ordered GaSe<sub>0.75</sub>S<sub>0.25</sub> (No. 156), neutral S monovacancy, supercell size: 32 atoms, reference: pure elements
functional: PET-OMat-S+D3(BJ) (machine-learned potential)
formation energy E<sub>f</sub>: 3.24 eV

KLaO<sub>6</sub>Ti<sub>2</sub> (No. 121), (100) surface plane, 5.5 Å thick
functional: DFT (PBE)
ionization energy: 4.98 eV

ordered NbAs<sub>0.5</sub>P<sub>0.5</sub> (No. 44)
functional: PET-MAD-S 1.6 (machine-learned potential)
remark: without LO-TO splitting
top zone-centre optical mode: 347 1/cm

BiPdSb (No. 2), (010) surface plane, 10.9 Å thick
functional: DFT-LDA
remark: doubtful: it includes the strain energy of another functional's geometry
surface energy per unit area: 0.56 J/m^2

Ag (metallic silver), (110) surface plane, 5.7 Å thick
functional: revPBE+D3(BJ)
calculated E<sub>g</sub>: 0.00 eV
measured: bulk Ag (Fm-3m): band gap 0 eV (a metal, no gap)

AsIn<sub>3</sub>Sb<sub>2</sub> (No. 164), Ge incorporated on the As sublattice, 1/4 substitution
functional: PET-OMAD-S (machine-learned potential)
energy of substitution: 0.50 eV

Ba2Bi2O2Se3 (C2/m)
functional: DFT (PBE)
remark: doubtful
hole effective mass m<sub>h</sub>* harmonically averaged over directions: 0.552 m_0

Lu<sub>2</sub>NbO<sub>8</sub>Ta (No. 3)
functional: MACE-MPA-0 (machine-learned potential)
atomic volume: 12.7 Å3/atom

NiFe (R-3m)
functional: DFT-LDA
mean density of states in a window of roughly ±0.4 eV centred on E<sub>F</sub>: 1.280 states/eV per atom
DOS spin polarization near E<sub>F</sub>: -22.52 %
max. atomic spin moment m<sub>s</sub>: 2.212 μ_B
measured: Fe0.5Ni0.5 (alloy, Fm-3m): ordered moment 2.54 μB (single crystal, for Fe, 300 K, disordered, neutron scattering)

Bi<sub>3</sub>SbTe<sub>6</sub>, neutral Te monovacancy (site 5 of 6) in a sheet, 20-site supercell
functional: DFT (PBEsol)
out-of-plane distance between the outermost atoms: 7.416 Å
mean outward relaxation of the nearest neighbours around the defect: -0.078 Å
largest host-atom relaxation distance: 0.200 Å

O<sub>5</sub>TaV (No. 11)
functional: DFT (PBEsol)
atomic volume: 12.8 Å3/atom
measured: O5TaV (Pnma): volume 16.19 Å³/atom (diffraction)

CoNiSi<sub>2</sub> (No. 25), (110) surface plane, 4.3 Å thick
functional: r2SCAN meta-GGA
calculated E<sub>g</sub>: 0.00 eV